GGA-PBE run on MnFe4Co3 (space group Cmm2), +0.75% biaxial strain in the (001) plane finished: volume = 11.5 Å³ per atom
GGA-PBEsol run on rhombohedral YLuO₃ (space group R3c), -0.75% [11-20] uniaxial strain (remark: doubtful) finished: hole mass (harmonic mean over directions) = 2.198 m_e
rigid-ion Morse (force field) run on tetragonal SnGeO₄ (space group P-42₁m) finished: elastic constant C44 = 140.3 GPa, Poisson's ratio (Hill average) = 0.260, longitudinal speed of sound in a polycrystal = 8.039 km/s, transverse speed of sound in a polycrystal = 4.577 km/s, elastic Debye temperature = 688.9 K
GFN1-xTB (tight binding) run on hexagonal Si₂CGe (space group P-6m2), under 1 GPa pressure finished: volume = 23.7 Å³ per atom
r²SCAN run on monoclinic SnGe₂SiO₈ (space group C2/m), (001) in-plane biaxial strain of +1% finished: electron effective mass = 0.27 electron masses
MACE-MPA-0 (machine-learned potential) run on rhombohedral LaSc₂YO₆ (space group R32) finished: volume = 13.1 Å³ per atom
HSE06@PBE run on Al4SbAs3 (space group P-43m) finished: computed band gap = 1.34 eV
HSE06@PBE run on trigonal GeSb₄Te₇ (remark: doubtful: the step to a band edge, which was taken from another method's bands, may not hold here) finished: computed band gap = 0.30 eV; vs measured: GeSb4Te7 (amorphous): optical gap 0.5 eV (film, optical transmission)
r²SCAN run on Sc3InAlN5 (space group Cm), +2.4% biaxial strain in the (100) plane finished: lattice constant a = 10.52 Å, lattice constant b = 3.231 Å, lattice constant c = 7.885 Å, density = 5.004 g/cm³, mean distance to the nearest neighbour = 2.167 Å, shortest distance from N to its first shell of neighbours = 2.131 Å
r²SCAN run on trigonal YAl₂Si₂ (space group P-3m1), +2.4% axial strain along [1-100] at fixed cross-section finished: density of states within about 0.2 eV of the Fermi level = 0.300 states/eV per atom, energy relative to the unstrained cell = 4.920 meV/atom, uniaxial stress, positive in tension = 3.271 GPa
rVV10 run on tetragonal PbZrO₃ (space group P4mm), (100) in-plane biaxial strain of +3.6% finished: volume = 15.7 Å³ per atom; vs measured: unstrained PbZrO3 (Pbam): volume 14.27 Å³/atom (100 K, diffraction)
LDA run on Mg2CdHg2Te5 (space group I-4m2), +3% biaxial strain in the (110) plane finished: computed smallest direct gap = 0.334 eV
GGA-PBE run on AsSbSeTe₂, 2D sheet finished: lowest optical phonon at the zone centre (negative if imaginary) = 32.60 cm⁻¹
optB88-vdW run on trigonal Sn₂SSe₃ (space group P3m1) (remark: doubtful: it includes the strain energy of another functional's geometry) finished: formation energy = -0.30 eV per atom
MACE-MPA-0 (machine-learned potential) run on monoclinic ScBN₂ (space group Cm) (remark: doubtful: it includes the strain energy of another functional's geometry) finished: formation energy = -0.73 eV per atom
WC run on cubic BaPbO₃ (space group Pm-3m) finished: computed band gap = 0.00 eV
LDA run on GeSi2N4 (space group R3m), +2.4% uniaxial strain along [1-100] finished: computed smallest direct gap = 2.288 eV
optB88-vdW run on 2H-NbSe₂, (0001) in-plane biaxial strain of -1% finished: computed band gap = 0.00 eV; vs measured: unstrained NbSe2 (P63/mmc): band gap 0 eV (a metal, no gap)
PET-OMat-S (machine-learned potential) run on rhombohedral NaAg₄Sb₂ (space group R-3m) finished: shear modulus (Hill average) = 9.21 GPa, Young's modulus (Hill average) = 25.41 GPa, elastic constant C11 = 89.05 GPa, elastic constant C12 = 53.57 GPa, elastic constant C13 = 16.40 GPa, elastic constant C33 = 31.51 GPa
PW91 run on tetragonal Ba₂ZrTiO₆ (space group P4/mmm), (001) in-plane biaxial strain of -1% finished: computed smallest direct gap = 2.266 eV
GGA-PBEsol run on tetragonal Li₄SrSe₂I₂ (space group P4/mmm) finished: lattice constant a = 4.683 Å, lattice constant c = 11.25 Å, density = 3.548 g/cm³, mean distance to the nearest neighbour = 2.678 Å
PET-OMAD-S (machine-learned potential) run on trigonal InGa₃Sb₃As (space group P3m1) finished: volume = 28.5 Å³ per atom
PET-OMat-S (machine-learned potential) run on orthorhombic MgSiN₂ (space group Pna2₁) finished: lowest optical phonon at the zone centre (negative if imaginary) = 212.9 cm⁻¹
PET-MAD-S 1.6+D3(BJ) (machine-learned potential) run on monoclinic YGaAlN₃ (space group Cm), -0.75% [001] uniaxial strain finished: energy relative to the unstrained cell = 0.417 meV/atom, uniaxial stress, positive in tension = -1.464 GPa
GGA-PBEsol run on L12 Ni₃Au finished: volume = 12.1 Å³ per atom
r²SCAN run on HfTiTe₄, 2D sheet finished: density of states within about 0.2 eV of the Fermi level = 0.333 states/eV per atom, mean in-plane Young's modulus of the sheet = 47.52 N/m
LDA run on Y2ScAlN4 (space group R-3m) finished: density = 5.414 g/cm³, mean distance to the nearest neighbour = 2.238 Å, lattice constant a = 3.225 Å, lattice constant c = 31.24 Å, mean distance from the Al site to its 6 nearest neighbours = 2.161 Å
GGA-PBEsol run on tetragonal InGaN₂ (space group P4/mmm) finished: elastic constant C44 = 147.1 GPa
PW91 run on trigonal GeSi₃ (space group P3m1) finished: volume = 21.2 Å³ per atom
MACE-MPA-0 (machine-learned potential) run on rhombohedral Mg₂CdZn₂O₅ (space group R3m) finished: bulk modulus = 108 GPa
GGA-PBE run on cubic Be₄Se₃S (space group P-43m), (111) in-plane biaxial strain of -3% finished: lowest optical phonon at the zone centre (negative if imaginary) = 141.0 cm⁻¹, mean electronic relative permittivity = 5.922
GGA-PBEsol run on tetragonal YbPd₂Pb₂ (space group I4/mmm) finished: lattice constant a = 4.919 Å, lattice constant c = 10.01 Å, density = 10.97 g/cm³, mean distance to the nearest neighbour = 2.842 Å, shortest distance from Pb to its first shell of neighbours = 2.675 Å, longest distance from Pb to its first shell of neighbours = 2.900 Å